Simulation summary

Calculations on Rb₂AgMnF₆ (space group Fm-3m) (uniaxial strain ∥ [111]: +1.6%, transverse dimensions constant) with DFT-PBEsol yield a mean nearest-neighbour distance of 2.206 Å, a smallest first-neighbour distance of rubidium of 3.039 Å and a first-shell Rb bond distance (max.) of 3.084 Å.

Calculations on a sheet of TiSSe (on the lattice of SnSSe) with DFT-r2SCAN yield a calculated direct band gap of 0.557 eV.

When unstrained Ge (diamond cubic, Fd-3m) is measured, the highest zone-centre phonon is 300.5 cm⁻¹ (300 K, micro-Raman spectroscopy). Calculations on 4H-germanium (ε_biax = -2% in the (0001) plane) with GFN1-xTB (tight binding) (remark: without LO-TO splitting) yield a maximum zone-center phonon frequency (no LO-TO splitting) of 246 cm-1.

Calculations on Ba₃ZrTi₂O₉ (space group P4mm) (+1.2% uniaxial strain parallel to [100]) with DFT-PBEsol yield a V/N of 13.4 Å³/atom.

With PET-OMat-S (machine-learned potential), we obtain for Ta3Nb2C5 (space group R-3m) (+1% uniaxial strain along [11-20]) a V/N of 11.4 Å³/atom.

Calculations on Ge₃Si (space group C2/m) (+3% uniaxial strain parallel to [001]) with DFT-r2SCAN yield an E_strain of 8.837 meV/atom and a uniaxial stress (+ tensile, − compressive) of 4.239 GPa.

Measurements on Cs2SnGeI6 (alloy, R3m) find a band gap of 1.5 eV (film, optical absorption). Calculations on Cs₂SnGeI₆ (space group P4/m) with PBE0@PBE yield a calculated band-gap energy of 1.30 eV.

Calculations on K₂VNbO₆ (space group Fm-3m) with DFT-r2SCAN yield a calculated band-gap energy of 0.84 eV.